crystal	symmetry	system	theory	result	experiment
Ti2VWSi8	C222, orthorhombic	-2% biaxial strain in the (001) plane	DFT-r2SCAN	longest W bond length in the first coordination shell 2.730 angstrom; lattice strain perpendicular to the (001) planes 0.723 %	-
Bi4O3Te3	-	free-standing 2D crystal	DFT-HSE06	valence band maximum below the vacuum level 5.63 eV	-
C15 ZrFe2	-	-	DFT-r2SCAN	volume per atom 14.9 Å³/atom	volume 14.83 Å³/atom (diffraction)
GaGe2SbS5	-	free-standing 2D crystal	DFT-r2SCAN	conduction-band effective mass 0.57 mₑ	-
Sr2ZrSnO6	P4/mmm, tetragonal	-	PBE0@PBE	computed Eg 4.71 eV	-
Hf2WMo2C5	R-3m, rhombohedral	-	DFT-PBEsol	volume per atom 10.9 Å³/atom	-
FeCo3	Pmm2	-3% biaxial strain in the (010) plane	optB86b-vdW	magnetic moment 1.75 Bohr magnetons per atom	-
CdGa2S4	Fd-3m, cubic	-	PET-MAD-S 1.6+D3(BJ) (machine-learned potential)	lowest zone-center optical phonon frequency (negative if imaginary) 75.68 1/cm	-
rutile GeO2	-	+1.6% uniaxial strain along [100], other dimensions held	SevenNet-l3i5 (machine-learned potential)	total energy per atom referenced to zero strain 2.019 meV/atom; longitudinal stress in uniaxial tension (+) or compression (−) 4.093 GPa	-
BaAu2PbO4	C2/m, monoclinic	+1.5% biaxial strain in the (001) plane, other dimensions held	DFT-PBE	electronic DOS in a window of about ±0.2 eV centered on the Fermi energy 0.265 states/eV per atom; total energy per atom referenced to zero strain 4.450 meV/atom; mean in-plane stress σ∥ (positive = tensile) 2.166 GPa	-
CsRb2FeO3	C2/m, monoclinic	-	PBE+U	magnetic moment 0.00 Bohr magnetons per atom	-
Pd3Zn3Al2	Pmm2, orthorhombic	at 6 GPa	DFT (LDA)	density of states at the Fermi level 0.284 states/eV per atom	-